Calculated properties

## cubic cesium cadmium tribromide
r2SCAN results
average volume per atom: 34.2 Å3/atom
expt.: volume = 30.28 Å³/atom (diffraction)

## tetragonal Ga1 N5 O14 [I-4, tetragonal], under biaxial strain of +4.5% in the (001) plane
r²SCAN+D3(BJ) results
unit-cell parameter a: 9.601 angstrom
c lattice constant: 5.553 angstrom
mass density: 2.360 g/cm³
mean nearest-neighbour distance: 1.267 angstrom
shortest Ga–neighbor distance in the first coordination shell: 1.877 angstrom
longest center-to-vertex distance in the Ga coordination polyhedron: 1.877 angstrom
expt.: unstrained Ga1 N5 O14 (I-4): a = 9.277, c = 6.115 Å (single crystal, 298 K, single-crystal X-ray diffraction)

## TaS2, sheet, +4% biaxial strain in its plane
PBE results
lowest q = 0 optical phonon frequency ν_opt (minus sign if imaginary): 188.2 cm^-1

## hexagonal magnesium monosulfide [P6_3mc, hexagonal]
HSE06@PBE results
calculated band gap: 4.38 eV

## GeSb2S4, sheet, on the lattice of GeSb2Se4
r2SCAN results
remark: doubtful
work function φ: 5.34 eV

## cubic F1 H1 Y1 [F-43m, cubic], P = 8 GPa
MACE-MPA-0 (machine-learned potential) results
remark: without LO-TO splitting
top zone-centre optical mode: 947 cm^-1

## GaAl6Sb7 [I-4m2]
PBEsol results
direction-averaged hole mass m_h (harmonic mean): 0.154 mₑ

## monoclinic Cd1 S3 Se3 Zn5 [Cm, monoclinic], under biaxial strain of -1.5% in the (001) plane
PBEsol results
electron effective mass m*: 0.13 mₑ

## tetragonal Al1 Cu2 In1 Se4 [I-4, tetragonal], uniaxially strained by -1.5% along [100]
PET-OMat-S (machine-learned potential) results
average volume per atom: 23.6 Å3/atom

## AlB2-type hafnium diboride
RPBE results
calculated band gap: 0.00 eV
expt.: band gap = 0 eV (a metal, no gap)

## monoclinic Co1 Ge2 Ni2 Pd1 Si2 [Pm, monoclinic]
PET-OMat-S (machine-learned potential) results
remark: without LO-TO splitting
top zone-centre optical mode: 369 cm^-1

## wurtzite cadmium(II) selenide, uniaxially strained by +0.5% along [0001]
HSE06@PBE results
calculated band gap: 1.29 eV
expt.: unstrained CdSe (P63mc): band gap = 1.7 eV (300 K)

## rutile hafnium(IV) oxide, uniaxially strained by +1.2% along [100]
PBE results
calculated band gap: 4.04 eV
expt.: unstrained HfO2 (monoclinic, P21/c): band gap = 6.0 eV (approximate)

## tetragonal Fe1 Nb1 O6 Pb2 [P4/mmm, tetragonal]
PET-OMat-S (machine-learned potential) results
average volume per atom: 13.3 Å3/atom

## hexagonal Ag1 Pt1 [P-6m2, hexagonal]
PBEsol results
average volume per atom: 15.6 Å3/atom

## tetragonal Ag1 O2 Sc1 [I4_1/amd, tetragonal]
LDA (VWN) results
remark: doubtful: the gap is so narrow that the bands may be inverted
direction-averaged hole mass m_h (harmonic mean): 1.243 mₑ

## monoclinic Co1 Cu1 Ni1 [C2, monoclinic], under biaxial strain of -4.5% in the (010) plane
PBEsol results
remark: doubtful
strain energy: 54.68 meV per atom

## cubic Al1 Fe1 La2 O6 [Fm-3m, cubic], P = 2.5 GPa
HSE06 results
net spin moment: 0.30 μB per atom

## TaN [P63/mmc]
PBE results
D(E) averaged from about 0.2 eV below to about 0.2 eV above E_F: 0.259 states/eV per atom
average Fermi velocity: 4.859 10⁵ m/s

## Nb2TaN3 [P-6m2], at 4 GPa
LDA results
D(E) averaged from about 0.2 eV below to about 0.2 eV above E_F: 0.103 states/eV per atom

## Hf2MoN3 [P-3m1]
PBEsol results
remark: doubtful: it includes the strain energy of another functional's geometry
E_form: -1.60 eV atom⁻¹

## tetragonal Ba2 O6 Ta1 Ti1 [P4/mmm, tetragonal], under biaxial strain of -1% in the (110) plane
PBEsol results
unit-cell parameter a: 5.704 angstrom
c lattice constant: 4.004 angstrom
mass density: 7.643 g/cm³
mean nearest-neighbour distance: 2.169 angstrom
shortest O–neighbor distance in the first coordination shell: 1.996 angstrom
longest center-to-vertex distance in the O coordination polyhedron: 2.049 angstrom

## cubic zirconium(IV) oxide
PBE0@PBE results
calculated smallest direct gap: 6.331 eV
expt.: ZrO2 (monoclinic, P21/c): smallest direct gap = 5.3 eV (electron energy loss spectroscopy)

## rhombohedral C1 Ge3 [R3m, rhombohedral]
PBE results
D(E) averaged from about 0.2 eV below to about 0.2 eV above E_F: 0.157 states/eV per atom
average Fermi velocity: 4.393 10⁵ m/s

## WMo3Te8 [Imm2], +2% biaxial strain in the (010) plane, other dimensions held
rev-vdW-DF2 results
electron effective mass m*: 0.78 mₑ

## orthorhombic diniobium pentoxide [Pbam, orthorhombic]
r2SCAN results
mass density: 3.679 g/cm³
mean nearest-neighbour distance: 1.848 angstrom
unit-cell parameter a: 5.508 angstrom
lattice parameter b: 12.29 angstrom
c lattice constant: 3.543 angstrom
shortest Nb–X distance (X any atom): 1.794 angstrom
expt.: Nb2O5 (phase not stated): density = 4.47 g/cm³

## 14H-carborundum
PBE results
unit-cell parameter a: 3.100 angstrom
c lattice constant: 35.49 angstrom
mass density: 3.156 g/cm³
mean nearest-neighbour distance: 1.898 angstrom
shortest C–neighbor distance in the first coordination shell: 1.897 angstrom
longest center-to-vertex distance in the C coordination polyhedron: 1.906 angstrom
expt.: a = 3.08, c = 35.277 Å (diffraction); SiC (phase not stated): density = 3.18 g/cm³

## Ga1 In1 Se2, two-dimensional crystal
LDA results
remark: doubtful
direction-averaged hole mass m_h (harmonic mean): 0.316 mₑ

## monoclinic Hf1 Ta1 Te4 [P2/m, monoclinic]
PW91 results
remark: doubtful: it includes the strain energy of another functional's geometry
E_form: -0.55 eV atom⁻¹

## orthorhombic C1 O5 Sc2 [Imm2, orthorhombic]
SevenNet-l3i5+D3(BJ) (machine-learned potential) results
E_form: -2.49 eV atom⁻¹

## trigonal C2 Si1 W1 [P3m1, trigonal], under biaxial strain of -3.6% in the (0001) plane
PBEsol results
average volume per atom: 10.9 Å3/atom

## rhombohedral zinc germanium dinitride [R-3m, rhombohedral]
PBE results
lowest q = 0 optical phonon frequency ν_opt (minus sign if imaginary): 74.95 cm^-1